Calculated properties

compound; symmetry; system; method; cell volume per atom [Å^3/atom]; expt.
layered alpha-lithium aluminate; -; +1.6% (11-20) biaxial strain; MACE-MPA-0 (machine-learned potential); 8.5; unstrained LiAlO2 (P41212): volume 10.43 Å³/atom (345 K, diffraction)
ordered Sn0.5Si0.5O2; Cmmm, #65; -; DFT-r2SCAN; 9.9; -
CaPd2P2; I4/mmm, #139; -; DFT-PBEsol; 16.3; -
antifluorite lithium telluride; -; -; DFT-r2SCAN; 23.2; volume 22.93 Å³/atom (diffraction)